When Ca2Mg4AsBi3 (Cm) (-1.2% uniaxial strain along [001]) is calculated with PBE, the cell length a is 17.20 Å, the cell length b is 4.704 Å, the c-axis lattice parameter is 8.019 Å, the ρ is 5.085 g/cc, the average nearest-neighbor distance is 2.891 Å and the minimum first-shell distance around As is 2.700 Å. When As₂S₃ (P-1) (-0.75% uniaxial strain along [100]) is calculated with PBE+D3(BJ), the cell length a is 5.764 Å, the cell length b is 8.560 Å, the c-axis lattice parameter is 9.956 Å, the ρ is 3.470 g/cc, the average nearest-neighbor distance is 2.282 Å and the minimum first-shell distance around S is 2.273 Å. Measurements on As2S3 (P-1) find a = 5.758, b = 8.717, c = 10.268 Å (single crystal, single-crystal X-ray diffraction, on the paper's own axes). Measurements on unstrained As2S3 (orpiment, P21/c) find a density of 3.5 g/cm³. We ran PBE+D3(BJ) on CaNTe₃ (R-3) and found that its cell length a is 6.731 Å, its c-axis lattice parameter is 21.20 Å, its ρ is 5.232 g/cc and its average nearest-neighbor distance is 2.287 Å. When ordered NiGe₀.₅Si₀.₅ (Pmm2) (+2.4% uniaxial strain along [100]) is calculated with PBE, the cell length a is 3.116 Å, the cell length b is 3.363 Å, the c-axis lattice parameter is 4.803 Å, the ρ is 7.194 g/cc, the average nearest-neighbor distance is 2.368 Å and the minimum first-shell distance around Si is 2.337 Å. We ran PBEsol on InAlO₃ (P6₃/mmc) (-0.5% uniaxial strain along [0001]) and found that its cell length a is 3.261 Å, its c-axis lattice parameter is 11.85 Å, its ρ is 5.778 g/cc, its average nearest-neighbor distance is 1.937 Å, its minimum first-shell distance around In is 2.173 Å and its maximum first-shell bond length around indium is 2.173 Å. When CoPd₅Bi₂ (Pmma) is calculated with PBE, the cell length a is 9.514 Å, the cell length b is 5.874 Å and the c-axis lattice parameter is 4.985 Å. We ran PBEsol on Co2Si (P63/mmc) (at 4 GPa) and found that its cell length a is 3.829 Å, its c-axis lattice parameter is 4.798 Å, its ρ is 7.956 g/cc, its average nearest-neighbor distance is 2.274 Å, its minimum first-shell distance around Co is 2.211 Å and its maximum first-shell bond length around cobalt is 2.515 Å. In experiments on Co2Si (Pnma) at ambient pressure, the density is 7.46 g/cm³ (X-ray). When LaScHf2O7 (C2) (C2 order with 100% unlike pairs) is calculated with PBEsol, the cell length a is 6.901 Å, the cell length b is 9.141 Å, the c-axis lattice parameter is 5.449 Å, the ρ is 6.361 g/cc and the average nearest-neighbor distance is 2.006 Å. When Ruddlesden–Popper Sr₃Co₂O₅Cl₂ (-1.5% uniaxial strain along [110]) is calculated with PBE+D3(BJ), the cell length a is 3.811 Å, the c-axis lattice parameter is 24.34 Å, the ρ is 4.997 g/cc, the average nearest-neighbor distance is 2.236 Å, the minimum first-shell distance around Co is 1.847 Å and the maximum first-shell bond length around cobalt is 1.923 Å. In experiments on unstrained Sr3Co2O5Cl2 (I4/mmm), a = 3.914, c = 24.01 Å (diffraction). We ran PBEsol on Zr₂NbV₂Re (C2/m) (+3% biaxial strain in the (010) plane) and found that its cell length a is 9.232 Å, its cell length b is 5.080 Å, its c-axis lattice parameter is 5.411 Å, its ρ is 8.912 g/cc, its average nearest-neighbor distance is 2.744 Å and its minimum first-shell distance around Re is 2.634 Å. When Ba₂ZrSnO₆ (P4/mmm) is calculated with PBEsol, the cell length a is 4.163 Å, the c-axis lattice parameter is 8.256 Å, the ρ is 6.737 g/cc and the average nearest-neighbor distance is 2.237 Å. When Gd₂SeP (R-3m) (+1% biaxial strain in the (0001) plane) is calculated with PBEsol, the cell length a is 4.059 Å, the c-axis lattice parameter is 19.78 Å, the ρ is 7.494 g/cc, the average nearest-neighbor distance is 2.835 Å, the minimum first-shell distance around Se is 2.928 Å and the maximum first-shell bond length around selenium is 2.928 Å.